Relaxed structures from a DFT study of C on O's site in NbO2 (I41/a)

They can include metastable forms and reference structures, such as a clean host or a free molecule. Learned potentials proposed many of the starting structures, and made any amorphous part.

A periodic cell (CNb32O63, charge +2), relaxed in r2SCAN with forces of up to 0.19 eV/Å left:
96
Lattice="-6.8629 -6.8629 -2.9952 -6.8629 6.8629 -2.9952 0 0 -11.981" pbc="T T T"
C -11.785 0.343 -16.422
O -7.063 -5.147 -14.977
O -10.634 -1.807 -14.995
O -7.268 1.754 -15.011
O -9.902 1.807 -14.861
Nb -8.699 -1.748 -14.817
Nb -5.133 5.042 -13.657
Nb -5.148 -1.611 -13.62
O -5.117 -3.784 -13.488
O -8.582 -0.178 -13.539
O -5.216 0.328 -13.549
O -11.952 0.354 -13.466
O -8.558 3.812 -13.521
O -8.615 -3.273 -13.385
Nb -8.441 1.897 -13.387
O -5.271 3.047 -13.39
Nb -11.992 -1.607 -13.323
Nb -1.842 -1.654 -12.165
O -3.25 1.7 -12.159
Nb -8.425 -1.698 -12.148
O -7.223 -5.165 -12.009
Nb -5.308 -5.163 -12.02
O -6.479 -1.776 -11.958
O -3.798 -1.721 -11.983
O -9.922 1.711 -12.031
O -6.485 5.189 -12.013
O -10.457 -1.719 -11.936
O -7.161 1.661 -11.94
Nb -11.895 1.706 -11.776
Nb -5.149 1.695 -11.779
Nb -8.412 5.172 -11.828
Nb -1.777 1.598 -10.656
O -8.566 3.602 -10.552
O -8.564 -3.066 -10.526
O -8.575 -0.341 -10.512
O -5.166 0.157 -10.479
O -5.184 3.254 -10.522
O -5.054 -3.802 -10.448
O -1.773 -0.321 -10.445
O -11.947 0.147 -10.435
Nb -8.584 -4.987 -10.306
Nb -5.121 -1.859 -10.318
Nb -8.593 1.581 -10.314
O -7.002 -5.148 -9.062
Nb -4.974 1.713 -9.132
O -10.62 -1.772 -9
O -6.675 -1.738 -9.04
O -3.592 -1.719 -9.018
O -7.028 1.721 -8.975
O -10.084 1.736 -8.891
O -3.069 1.712 -8.922
O -6.677 5.176 -8.936
Nb -8.701 -1.716 -8.826
Nb -8.525 1.887 -7.656
Nb -5.136 -1.604 -7.65
Nb -5.135 4.976 -7.646
O -8.597 -0.156 -7.456
O -1.683 -0.155 -7.544
O -11.95 0.297 -7.522
O -5.134 0.355 -7.477
O -8.554 3.817 -7.494
O -5.098 -3.597 -7.418
O -8.475 -3.26 -7.429
O -5.17 3.03 -7.449
Nb -11.997 -1.707 -7.314
Nb -5.258 -5.168 -6.151
Nb -8.42 -1.701 -6.165
Nb -1.836 -1.7 -6.167
O -9.889 1.863 -6.054
O -7.189 -5.188 -5.959
O -10.423 -1.779 -5.952
O -6.469 -1.639 -5.965
O -3.77 -1.638 -5.96
Nb -11.907 1.558 -5.951
O -3.255 1.722 -5.968
O -6.484 5.179 -6.015
Nb -5.313 1.635 -5.861
O -7.268 1.682 -5.932
Nb -8.41 5.146 -5.844
Nb -1.686 1.583 -4.655
O -5.246 3.209 -4.661
O -8.551 -3.076 -4.554
O -5.145 -3.77 -4.518
O -8.568 -0.346 -4.464
O -1.713 -0.338 -4.476
O -8.545 3.632 -4.487
Nb -8.539 -4.994 -4.376
O -5.213 0.255 -4.398
Nb -8.825 1.556 -4.445
Nb -5.133 -1.858 -4.348
Nb -5.061 1.824 -3.063
O -3.158 1.8 -3.054
O -6.677 -1.813 -3.049
O -3.617 -1.742 -3.021
O -6.705 5.227 -2.939
O -1.77 -0.151 -1.622

A periodic cell (CNb32O63), relaxed in r2SCAN with forces of up to 0.18 eV/Å left:
96
Lattice="-6.8629 -6.8629 -2.9952 -6.8629 6.8629 -2.9952 0 0 -11.981" pbc="T T T"
O -12.042 0.189 -16.512
Nb -8.669 5.048 -15.092
O -10.699 -1.695 -15.042
O -10.11 1.708 -15.021
O -7.063 -5.067 -14.933
O -7.002 1.616 -14.897
Nb -8.728 -1.678 -14.846
Nb -8.571 1.881 -13.663
Nb -5.152 -1.62 -13.615
O -8.674 -3.244 -13.516
O -8.632 -0.143 -13.478
O -11.961 0.312 -13.501
O -5.159 3.075 -13.515
O -5.128 0.303 -13.395
O -8.482 3.815 -13.398
Nb -5.337 4.986 -13.369
O -5.197 -3.62 -13.326
Nb -12.003 -1.61 -13.277
Nb -8.536 -1.702 -12.207
Nb -5.294 -5.184 -12.076
O -3.679 -1.795 -12.061
O -3.255 1.726 -12.084
O -7.241 -5.157 -12.013
O -6.564 -1.688 -11.988
O -9.899 1.693 -12.011
O -7.209 1.689 -12.016
O -10.493 -1.734 -11.863
O -6.605 5.169 -11.902
Nb -11.842 1.649 -11.771
Nb -5.265 1.681 -11.803
O -8.543 -3.07 -10.624
Nb -1.763 1.554 -10.595
O -5.13 3.267 -10.557
O -5.102 -3.852 -10.481
O -8.595 -0.388 -10.462
O -1.698 -0.375 -10.537
O -5.125 0.149 -10.487
O -8.577 3.561 -10.495
Nb -5.391 -1.905 -10.378
O -11.963 0.126 -10.359
Nb -8.543 -5.001 -10.256
Nb -8.546 1.556 -10.341
O -3.742 -1.732 -9.245
Nb -4.998 1.715 -9.146
O -6.951 -5.164 -8.991
Nb -8.431 -1.87 -8.942
O -10.642 -1.809 -8.944
O -7.011 1.638 -8.906
O -10.084 1.666 -8.911
O -3.065 1.722 -8.917
O -6.676 5.131 -8.946
Nb -1.825 -1.702 -8.759
C -6.493 -1.826 -8.736
Nb -8.55 -5.155 -7.633
Nb -8.551 1.811 -7.625
Nb -5.172 4.969 -7.607
Nb -4.767 -1.588 -7.514
O -8.683 -0.288 -7.476
O -1.67 -0.12 -7.48
O -5.021 0.321 -7.472
O -8.51 3.757 -7.467
O -4.983 -3.651 -7.433
Nb -11.797 -1.584 -7.446
O -12.036 0.353 -7.414
O -5.166 3.045 -7.439
O -8.708 -3.198 -7.257
Nb -1.857 -1.709 -6.16
Nb -5.252 -5.167 -6.115
Nb -8.316 -1.666 -6.079
O -7.202 -5.15 -5.952
O -6.437 -1.725 -5.951
O -7.188 1.593 -6.039
O -3.251 1.745 -6.004
O -9.941 1.751 -5.978
O -10.681 -1.72 -5.914
Nb -8.421 5.213 -5.906
O -6.452 5.154 -5.916
Nb -5.257 1.68 -5.799
Nb -11.863 1.751 -5.813
O -3.759 -1.816 -5.742
O -8.436 3.622 -4.676
O -5.17 -3.815 -4.495
O -8.598 -3.054 -4.514
O -8.615 -0.323 -4.544
O -1.7 -0.307 -4.492
O -5.121 0.118 -4.548
O -5.18 3.203 -4.44
Nb -8.557 -5.016 -4.325
Nb -8.526 1.671 -4.321
Nb -5.148 -1.882 -4.221
Nb -4.99 1.635 -3.126
O -6.742 -1.717 -2.988
O -6.493 5.102 -2.993
O -3.573 -1.746 -2.932
O -3.062 1.611 -2.923
O -1.59 -0.232 -1.448

A periodic cell (CNb64O127, charge -2), relaxed in r2SCAN with forces of up to 0.11 eV/Å left:
192
Lattice="6.8629 6.8629 8.9857 -6.8629 6.8629 8.9857 0 -13.7257 5.9905" pbc="T T T"
Nb 1.546 1.711 2.847
O -0.377 -5.16 2.983
O 0.388 -1.695 2.974
O -0.381 1.689 3.027
O -1.689 -3.263 4.445
O -1.716 -0.175 4.479
O 1.717 0.334 4.466
O 1.768 3.008 4.479
Nb 1.734 -1.583 4.666
Nb -1.74 1.884 4.655
Nb 1.851 -5.147 5.816
Nb -1.838 -1.713 5.839
O -0.182 -11.969 5.949
O 0.165 -8.582 5.918
O -3.283 1.685 5.94
O -0.18 1.692 5.935
O 0.182 -1.745 6.047
O 3.773 1.673 5.994
O -0.168 -5.141 6.058
Nb 1.838 1.676 6.172
Nb 1.735 -8.438 7.274
Nb -1.726 -5.001 7.341
Nb 1.734 -1.873 7.334
Nb -1.737 1.606 7.323
O 5.137 3.604 7.424
Nb 1.43 5.281 7.428
O 1.721 -6.509 7.485
O 1.734 -3.806 7.506
O -1.717 -3.069 7.523
O -1.711 -0.357 7.506
O 1.711 3.229 7.508
O 1.698 -10.457 7.559
O -1.702 -10.122 7.593
O -1.724 -7.04 7.569
O 1.72 0.151 7.57
O -1.743 3.549 7.599
Nb -5.16 5.295 7.63
Nb -5.018 1.686 8.818
Nb 1.554 1.7 8.84
Nb -1.578 5.154 8.823
Nb 4.978 5.153 8.82
Nb -1.506 -8.567 8.89
O 0.418 -8.564 8.945
O 3.605 -5.129 8.949
O -0.376 -5.175 8.979
O -3.103 -5.134 8.966
O -3.594 -1.721 8.972
O 0.384 -1.72 8.98
O 3.095 -1.718 8.979
O -3.1 1.661 9.024
O -0.372 1.681 9.021
O 3.6 1.702 9.029
O -3.621 5.144 8.977
O 3.085 5.137 9.042
Nb 1.553 -5.162 9.14
Nb -1.543 -1.7 9.145
O 0.381 5.127 9.149
Nb -5.148 -1.587 10.313
Nb 5.132 1.882 10.331
Nb -5.146 4.991 10.303
O 1.719 -3.601 10.392
O -1.712 -3.263 10.417
O -1.787 -9.934 10.466
O -1.792 -7.193 10.463
O 1.818 -6.658 10.455
O 5.162 -3.254 10.547
O -1.704 -0.183 10.466
O 5.14 -0.163 10.536
O -5.163 0.337 10.513
O 1.725 0.332 10.489
O 1.742 3.045 10.477
O -5.133 3.057 10.495
O -1.736 3.786 10.47
O 5.134 3.808 10.523
O -1.7 6.523 10.486
O 5.147 6.522 10.507
O -5.135 7.037 10.514
O 1.711 7.009 10.459
Nb 1.846 -8.755 10.614
Nb -1.73 1.865 10.644
Nb -1.744 -5.287 10.662
Nb 1.732 -1.598 10.672
Nb 1.755 4.972 10.711
C 0.273 -8.543 11.721
Nb -5.316 -5.164 11.824
Nb 1.844 -5.133 11.816
Nb -1.837 -1.737 11.819
Nb 5.302 -1.701 11.836
Nb 1.836 8.558 11.816
O -3.266 1.701 11.95
O -0.166 1.725 11.926
O -3.802 -8.564 12.015
O -3.291 -5.115 12.028
O -0.177 -5.106 12.019
O 3.777 -5.103 11.992
O -3.769 -1.711 11.981
O 0.184 -1.73 12.047
O 3.274 -1.713 12.04
O 3.778 1.715 11.985
O -3.771 5.144 11.964
O 0.182 5.114 11.969
O 3.29 5.159 12.008
O -3.262 8.544 12.002
O 3.76 8.554 12
O 3.117 -8.57 12.134
Nb -5.309 1.708 12.135
Nb -1.849 5.142 12.145
O -0.182 8.596 12.059
Nb -1.673 -8.569 12.214
Nb 1.85 1.701 12.165
Nb 5.328 5.162 12.157
Nb -1.738 -5.024 13.318
Nb 1.739 -1.891 13.336
Nb -1.716 1.579 13.307
Nb -1.745 8.739 13.329
O 5.123 -7.029 13.44
O -5.146 0.172 13.44
O -5.157 3.264 13.415
Nb 1.726 5.277 13.356
O -5.182 -6.494 13.497
O 1.707 -6.494 13.479
O -5.157 -3.805 13.457
O 1.732 -3.813 13.53
O -1.711 -3.061 13.504
O 5.132 -3.052 13.48
O -1.699 -0.345 13.485
O 5.141 -0.346 13.491
O 1.728 0.155 13.523
O -1.708 3.598 13.542
O -1.722 6.693 13.503
O 1.692 7.202 13.501
O 1.712 9.908 13.493
O -1.774 -6.979 13.586
Nb 5.126 -4.987 13.646
Nb -5.132 -1.879 13.617
O 1.709 3.244 13.555
Nb 5.144 1.58 13.661
Nb 1.557 1.686 14.831
Nb -1.557 5.162 14.815
O -3.582 -1.711 14.916
O -3.096 -5.086 14.999
O -0.374 -5.139 14.968
O 3.595 -5.131 14.96
O 0.392 -1.701 14.954
O 3.092 -1.719 15.001
O -3.086 1.718 14.983
O -0.371 1.712 14.993
O 3.6 1.705 15.027
O -3.589 5.143 15.025
O 0.368 5.139 15.019
O 3.096 5.125 15.01
O -0.385 8.577 14.951
Nb 1.549 -5.184 15.141
Nb -1.54 -1.713 15.125
Nb 1.554 8.567 15.149
Nb -5.016 -5.137 15.154
Nb 5.018 -1.719 15.189
Nb 5.137 -5.278 16.312
O 1.691 -3.615 16.433
O -1.672 -3.253 16.431
O -1.69 -0.153 16.407
O 1.697 7.011 16.421
O 1.704 0.329 16.485
O 1.721 3.051 16.45
O -1.725 3.809 16.456
O -1.709 6.521 16.468
O 1.668 10.107 16.463
Nb -1.717 -5.281 16.648
Nb -1.729 1.878 16.634
Nb -1.718 8.453 16.65
Nb 1.691 -1.599 16.684
Nb 1.731 4.981 16.653
Nb -1.794 -1.691 17.782
O -3.73 -1.681 17.861
O -0.177 1.732 17.915
O 0.165 5.132 17.919
O 3.258 -1.733 17.993
O -0.177 8.571 18.043
O 0.151 11.993 18.026
O 0.188 -1.738 18.129
Nb 1.842 1.725 18.153
Nb -1.848 5.16 18.152
Nb -1.723 1.595 19.3
Nb 1.785 -1.886 19.384
O -1.844 -3.048 19.495
O -1.794 -0.34 19.497
O 1.68 0.171 19.487
O 1.668 3.266 19.549
O 0.313 -1.72 20.969
O -0.389 1.704 20.993
O 0.366 5.172 20.992
Nb -1.63 -1.701 21.112

A periodic cell (CNb64O127), relaxed in r2SCAN:
192
Lattice="6.8629 6.8629 8.9857 -6.8629 6.8629 8.9857 0 -13.7257 5.9905" pbc="T T T"
Nb 1.547 1.706 2.855
O -0.38 -5.161 2.986
O 0.377 -1.703 2.983
O -0.383 1.706 3.028
O -1.701 -3.259 4.449
O -1.72 -0.167 4.457
O 1.708 0.334 4.471
O 1.745 3.029 4.494
Nb 1.717 -1.586 4.677
Nb -1.736 1.868 4.662
Nb 1.842 -5.152 5.822
Nb -1.847 -1.704 5.829
O -0.181 -12.001 5.932
O 0.168 -8.592 5.925
O -0.177 1.721 5.944
O -3.278 1.704 5.952
O 3.777 1.666 5.986
O -0.178 -5.139 6.06
O 0.166 -1.729 6.063
Nb 1.847 1.669 6.184
Nb 1.724 -8.446 7.294
Nb -1.733 -4.98 7.342
Nb 1.725 -1.875 7.341
Nb -1.731 1.596 7.324
O 5.107 3.604 7.414
O -1.695 -10.122 7.541
O -1.723 -7.031 7.518
O 1.707 -6.523 7.501
O 1.726 -3.809 7.509
O -1.733 -3.053 7.516
O -1.728 -0.337 7.506
O 1.785 3.215 7.519
Nb 1.615 5.299 7.475
O 1.682 -10.46 7.564
O 1.717 0.15 7.579
O -1.778 3.605 7.557
Nb -5.162 5.281 7.656
Nb -1.594 -8.565 8.817
Nb -5.022 1.708 8.821
Nb 1.555 1.701 8.845
Nb 5.021 5.143 8.815
Nb -1.611 5.16 8.817
O 3.597 -5.144 8.95
O 0.37 -8.553 8.995
O -3.1 -5.155 8.977
O -0.384 -5.17 8.972
O -3.604 -1.715 8.96
O 0.366 -1.704 8.972
O 3.088 -1.72 8.986
O -3.1 1.705 9.014
O -0.381 1.727 9.006
O 3.603 1.696 9.037
O -3.614 5.151 9.019
Nb 1.548 -5.161 9.141
Nb -1.558 -1.695 9.145
O 0.354 5.133 9.059
O 3.116 5.134 9.065
Nb -5.15 -1.585 10.318
Nb 5.131 1.874 10.335
Nb -5.146 4.99 10.337
O -1.764 -9.926 10.436
O 1.691 -3.592 10.383
O -1.713 -3.261 10.416
O 1.701 7.014 10.447
O -1.74 -7.205 10.456
O 1.753 -6.658 10.48
O 5.163 -3.263 10.545
O -1.715 -0.165 10.456
O 5.144 -0.169 10.528
O -5.159 0.341 10.501
O 1.709 0.339 10.492
O -5.139 3.061 10.511
O 1.726 3.061 10.472
O -1.736 3.81 10.458
O 5.132 3.803 10.522
O -1.709 6.513 10.471
O 5.148 6.515 10.504
O -5.151 7.034 10.529
Nb 1.669 -8.746 10.574
Nb -1.733 1.876 10.645
Nb -1.731 -5.27 10.663
Nb 1.714 -1.59 10.668
Nb 1.74 4.981 10.705
Nb -5.32 -5.161 11.834
Nb 1.85 -5.108 11.815
Nb -1.849 -1.718 11.812
Nb 5.296 -1.705 11.827
Nb 1.838 8.562 11.819
O -3.269 1.714 11.946
O -0.175 1.737 11.925
O -3.786 -8.586 12.016
C 0.318 -8.592 12.011
O 3.076 -8.574 12.012
O -3.279 -5.144 12.023
O -0.178 -5.131 12.039
O 3.776 -5.109 11.987
O -3.779 -1.72 11.99
O 3.262 -1.716 12.031
O 3.769 1.719 11.983
O -3.779 5.148 11.976
O 0.172 5.132 11.965
O 3.268 5.155 12
O -3.266 8.556 12.008
O 3.763 8.573 11.995
Nb -1.79 -8.574 12.109
O 0.164 -1.735 12.054
Nb -5.312 1.703 12.142
Nb -1.854 5.143 12.15
Nb 5.314 5.156 12.147
O -0.181 8.6 12.056
Nb 1.843 1.711 12.166
Nb -1.737 -5 13.322
Nb 1.724 -1.876 13.33
Nb -1.724 1.582 13.309
Nb -1.744 8.73 13.328
O 5.083 -7.041 13.432
O -5.149 0.167 13.442
O -5.164 3.26 13.422
Nb 1.714 5.277 13.352
O -1.796 -7.03 13.526
O -5.168 -6.518 13.485
O 1.76 -6.474 13.48
O -5.147 -3.81 13.462
O 1.719 -3.803 13.529
O -1.736 -3.064 13.502
O 5.129 -3.063 13.463
O -1.717 -0.345 13.486
O 5.14 -0.343 13.473
O 1.714 0.163 13.524
O -1.71 3.6 13.547
O -1.719 6.689 13.51
O 1.703 7.206 13.499
O 1.716 9.919 13.507
Nb 5.124 -4.994 13.644
Nb -5.143 -1.879 13.621
O 1.7 3.253 13.562
Nb 5.139 1.584 13.66
Nb 1.551 1.693 14.833
Nb -1.567 5.159 14.82
O -3.603 -1.715 14.923
O -0.381 -5.18 14.951
O -3.099 -5.129 14.983
O 3.599 -5.132 14.965
O 0.371 -1.703 14.967
O 3.076 -1.72 14.99
O -3.094 1.709 14.989
O -0.379 1.7 14.999
O 3.595 1.707 15.025
O -3.599 5.146 15.027
O 3.088 5.143 15.007
O 0.364 5.15 15.017
O -0.387 8.575 14.954
Nb 1.551 -5.17 15.138
Nb -1.56 -1.708 15.127
Nb 5.003 -1.713 15.141
Nb 1.548 8.562 15.145
Nb -5.023 -5.146 15.159
Nb 5.144 -5.29 16.314
O 1.687 -3.612 16.425
O -1.692 -3.264 16.412
O -1.717 -0.17 16.43
O 1.701 7.024 16.443
O 1.672 10.12 16.426
O 1.707 0.328 16.477
O 1.72 3.048 16.465
O -1.728 3.804 16.456
O -1.713 6.517 16.471
Nb -1.719 -5.283 16.648
Nb -1.734 1.875 16.632
Nb 1.723 4.98 16.646
Nb 1.695 -1.596 16.667
Nb -1.722 8.444 16.651
Nb -1.843 -1.712 17.792
O -3.769 -1.709 17.939
O -0.178 1.709 17.911
O 0.167 5.13 17.923
O 3.248 -1.717 18.022
O -0.178 8.596 18.043
O 0.158 11.994 18.045
O 0.16 -1.734 18.076
Nb -1.855 5.151 18.146
Nb 1.838 1.704 18.157
Nb -1.726 1.588 19.299
Nb 1.727 -1.878 19.352
O -1.815 -3.055 19.497
O -1.789 -0.349 19.485
O 1.701 0.159 19.526
O 1.683 3.256 19.536
O 0.299 -1.708 20.973
O -0.39 1.684 20.995
O 0.365 5.16 20.991
Nb -1.63 -1.706 21.1

A periodic cell (CNb64O127, charge -1, atomic moments summing to 0.9 μB), relaxed in r2SCAN with forces of up to 0.13 eV/Å left:
192
Lattice="6.8629 6.8629 8.9857 -6.8629 6.8629 8.9857 0 -13.7257 5.9905" pbc="T T T"
Nb 1.541 1.706 2.844
O -0.382 -5.157 2.979
O 0.382 -1.69 2.974
O -0.384 1.693 3.026
O -1.692 -3.258 4.44
O -1.72 -0.17 4.466
O 1.708 0.335 4.464
O 1.759 3.016 4.481
Nb 1.73 -1.584 4.669
Nb -1.74 1.879 4.655
Nb 1.843 -5.146 5.813
Nb -1.841 -1.709 5.83
O -0.186 -11.968 5.941
O 0.164 -8.586 5.909
O -3.283 1.689 5.941
O -0.183 1.705 5.938
O 0.176 -1.735 6.05
O 3.77 1.669 5.99
O -0.176 -5.138 6.056
Nb 1.839 1.672 6.173
Nb 1.726 -8.44 7.277
Nb -1.733 -4.991 7.338
Nb 1.732 -1.873 7.331
Nb -1.739 1.599 7.32
O 5.122 3.609 7.412
Nb 1.502 5.292 7.434
O 1.711 -6.512 7.486
O 1.73 -3.806 7.505
O -1.722 -3.062 7.515
O -1.718 -0.346 7.501
O 1.738 3.225 7.505
O 1.689 -10.453 7.568
O -1.692 -10.119 7.575
O -1.724 -7.036 7.55
O 1.714 0.153 7.572
O -1.782 3.577 7.579
Nb -5.152 5.293 7.629
Nb -5.026 1.691 8.813
Nb 1.549 1.703 8.841
Nb -1.602 5.158 8.831
Nb 4.993 5.153 8.81
Nb -1.529 -8.563 8.865
O 3.6 -5.134 8.949
O 0.406 -8.555 8.974
O -0.382 -5.176 8.974
O -3.104 -5.138 8.969
O -3.595 -1.714 8.963
O 0.377 -1.713 8.969
O 3.093 -1.717 8.979
O -3.103 1.671 9.018
O -0.381 1.708 9.005
O 3.597 1.701 9.027
O 3.094 5.14 9.039
O -3.619 5.151 9.009
Nb 1.547 -5.162 9.135
Nb -1.548 -1.699 9.14
O 0.365 5.122 9.096
Nb -5.146 -1.585 10.31
Nb 5.127 1.881 10.329
Nb -5.151 4.989 10.319
O 1.701 -3.596 10.378
O -1.714 -3.262 10.411
O 1.695 7.011 10.444
O -1.774 -9.928 10.462
O -1.774 -7.195 10.463
O 1.8 -6.655 10.463
O 5.17 -3.255 10.546
O -1.7 -0.175 10.458
O 5.142 -0.162 10.531
O -5.164 0.338 10.506
O 1.71 0.337 10.484
O -5.135 3.059 10.494
O 1.732 3.053 10.47
O -1.734 3.795 10.464
O 5.131 3.81 10.515
O -1.691 6.525 10.477
O 5.148 6.523 10.498
O -5.141 7.041 10.506
Nb 1.813 -8.757 10.586
Nb -1.735 1.867 10.642
Nb -1.74 -5.279 10.661
Nb 1.723 -1.595 10.667
Nb 1.748 4.978 10.7
C 0.3 -8.535 11.827
Nb -5.323 -5.159 11.823
Nb 1.844 -5.118 11.811
Nb -1.839 -1.728 11.81
Nb 5.3 -1.699 11.831
Nb 1.831 8.559 11.812
O -3.27 1.708 11.947
O -0.174 1.733 11.925
O -3.795 -8.558 11.999
O -3.289 -5.134 12.026
O -0.18 -5.116 12.026
O 3.774 -5.095 11.985
O -3.77 -1.711 11.98
O 0.176 -1.731 12.049
O 3.27 -1.708 12.029
O 3.771 1.719 11.979
O 0.178 5.118 11.961
O -3.775 5.151 11.963
O 3.276 5.16 11.998
O -3.265 8.549 12
O 3.757 8.566 11.996
O 3.109 -8.571 12.083
Nb -5.314 1.704 12.132
Nb -1.851 5.148 12.147
Nb 5.319 5.163 12.146
O -0.187 8.611 12.062
Nb -1.712 -8.569 12.181
Nb 1.843 1.703 12.162
Nb -1.738 -5.007 13.317
Nb 1.734 -1.883 13.328
Nb -1.723 1.582 13.309
Nb -1.75 8.744 13.331
O 5.101 -7.03 13.43
O -5.147 0.173 13.437
O -5.166 3.265 13.41
Nb 1.72 5.278 13.352
O -5.18 -6.5 13.499
O 1.737 -6.484 13.475
O -5.151 -3.804 13.452
O 1.726 -3.806 13.527
O -1.724 -3.061 13.5
O 5.124 -3.053 13.471
O -1.709 -0.343 13.481
O 5.139 -0.342 13.485
O 1.724 0.159 13.522
O 1.707 3.247 13.55
O -1.715 3.604 13.539
O -1.718 6.699 13.502
O 1.688 7.207 13.496
O 1.718 9.915 13.494
O -1.803 -7.003 13.56
Nb 5.122 -4.984 13.642
Nb -5.135 -1.876 13.611
Nb 5.138 1.583 13.656
Nb 1.552 1.691 14.827
Nb -1.56 5.165 14.816
O -3.593 -1.713 14.92
O 0.384 -1.698 14.949
O -0.381 -5.164 14.951
O -3.099 -5.092 14.994
O 3.593 -5.125 14.959
O 3.086 -1.722 14.997
O -3.094 1.72 14.983
O -0.376 1.717 14.99
O 3.596 1.709 15.022
O 0.366 5.138 15.014
O 3.094 5.134 15.002
O -3.591 5.152 15.026
O -0.39 8.588 14.95
Nb 1.546 -5.173 15.134
Nb -1.547 -1.704 15.122
Nb 1.547 8.572 15.144
Nb -5.024 -5.131 15.154
Nb 5.013 -1.716 15.172
Nb 5.134 -5.279 16.309
O 1.673 -3.612 16.429
O -1.671 -3.252 16.422
O -1.697 -0.152 16.406
O 1.721 3.053 16.449
O 1.692 7.016 16.416
O 1.7 0.33 16.478
O -1.729 3.811 16.453
O -1.705 6.525 16.468
O 1.678 10.114 16.452
Nb -1.719 -5.274 16.645
Nb -1.734 1.882 16.631
Nb 1.729 4.984 16.647
Nb 1.691 -1.595 16.669
Nb -1.722 8.454 16.65
Nb -1.798 -1.689 17.78
O -3.738 -1.675 17.88
O -0.18 1.73 17.908
O 0.167 5.132 17.917
O 3.257 -1.73 17.99
O -0.179 8.584 18.044
O 0.157 11.995 18.023
O 0.182 -1.732 18.115
Nb 1.837 1.722 18.148
Nb -1.848 5.159 18.147
Nb -1.726 1.597 19.296
Nb 1.774 -1.881 19.363
O -1.847 -3.041 19.492
O -1.791 -0.34 19.492
O 1.683 0.172 19.492
O 1.67 3.264 19.544
O 0.319 -1.716 20.968
O -0.392 1.693 20.996
O 0.366 5.172 20.988
Nb -1.612 -1.697 21.102

A periodic cell (CNb32O63), relaxed in HSE06 with forces of up to 0.16 eV/Å left:
96
Lattice="-6.8629 -6.8629 -2.9952 -6.8629 6.8629 -2.9952 0 0 -11.981" pbc="T T T"
O -12.021 0.176 -16.439
O -7.045 -5.14 -15.011
O -10.625 -1.718 -14.979
O -10.099 1.685 -14.961
O -7.043 1.717 -14.928
Nb -8.726 -1.724 -14.807
Nb -5.128 -1.578 -13.665
Nb -8.587 1.856 -13.644
Nb -5.154 4.992 -13.634
O -8.564 -0.198 -13.456
O -12.016 0.304 -13.504
O -5.15 0.324 -13.47
O -5.146 3.089 -13.483
O -8.637 3.776 -13.474
O -5.164 -3.619 -13.419
O -8.559 -3.254 -13.45
Nb -12.018 -1.59 -13.287
Nb -8.455 -1.723 -12.158
Nb -1.84 -1.72 -12.187
Nb -5.305 -5.157 -12.131
O -7.221 -5.174 -11.986
O -10.471 -1.726 -11.96
O -6.502 -1.72 -11.987
O -3.741 -1.722 -12.035
O -9.956 1.674 -11.989
O -7.218 1.712 -11.992
O -3.242 1.731 -12.028
O -6.579 5.146 -11.973
Nb -11.861 1.676 -11.782
Nb -5.303 1.71 -11.824
Nb -8.465 5.139 -11.849
Nb -1.722 1.564 -10.676
O -5.163 3.263 -10.566
O -5.123 -3.835 -10.495
O -8.6 -3.099 -10.51
O -8.583 -0.344 -10.491
O -1.763 -0.347 -10.485
O -5.118 0.221 -10.513
O -8.61 3.608 -10.545
Nb -5.199 -1.893 -10.397
O -12.001 0.157 -10.415
Nb -8.577 -5.011 -10.322
Nb -8.582 1.569 -10.301
Nb -4.994 1.742 -9.172
O -7.039 -5.163 -9.034
O -10.625 -1.731 -8.95
C -6.511 -1.731 -8.971
O -3.814 -1.721 -8.974
O -7.045 1.738 -8.957
O -3.093 1.741 -9
O -10.099 1.701 -8.94
O -6.678 5.126 -8.931
Nb -8.685 -1.722 -8.828
Nb -8.571 1.854 -7.654
Nb -5.126 4.994 -7.644
O -5.102 -3.666 -7.456
Nb -5.245 -1.547 -7.532
O -1.757 -0.201 -7.544
O -12.01 0.32 -7.459
O -5.123 0.388 -7.492
O -5.134 3.09 -7.458
O -8.573 3.768 -7.477
O -8.601 -3.261 -7.445
O -8.621 -0.192 -7.446
Nb -12.003 -1.579 -7.314
Nb -5.29 -5.161 -6.15
Nb -8.471 -1.723 -6.166
Nb -1.841 -1.725 -6.181
O -7.205 -5.149 -5.989
O -6.511 -1.724 -5.96
O -9.96 1.724 -5.977
O -7.202 1.694 -6.003
O -3.233 1.716 -6.019
O -6.495 5.141 -5.989
O -10.479 -1.729 -5.942
O -3.723 -1.734 -5.948
Nb -11.86 1.714 -5.797
Nb -5.289 1.705 -5.827
Nb -8.406 5.14 -5.841
Nb -1.705 1.568 -4.68
O -5.14 -3.781 -4.5
O -8.574 -3.09 -4.508
O -8.564 -0.344 -4.502
O -1.703 -0.339 -4.492
O -5.149 0.164 -4.545
O -5.158 3.236 -4.513
O -8.547 3.604 -4.544
Nb -8.575 -5.008 -4.334
Nb -5.123 -1.877 -4.295
Nb -8.57 1.566 -4.31
Nb -5.001 1.691 -3.181
O -6.67 -1.73 -3.018
O -3.599 -1.722 -3.008
O -3.101 1.697 -2.99
O -6.681 5.128 -2.95
O -1.687 -0.191 -1.549
